First-principles data

## α-germanium(II) selenide in Pnma, orthorhombic, sheet, 4L
DFT-LDA results
electron affinity: 3.9 eV
measured: GeSe (Pnma): electron affinity 4.27 eV (ionisation energy less the band gap)

## chalcopyrite copper indium ditelluride, (110) surface, 4.3 Å slab
GGA-PBE results
electron affinity: 3.7 eV

## Hf2ZrSe6 in C2/m, monoclinic, sheet, 2L
vdW-DF-cx results
electron affinity: 5.2 eV

## carbon dioxide, (0001) film, ~8 Å thick, outermost O replaced by Se
PBE+D3(BJ) results
electron affinity: 3.2 eV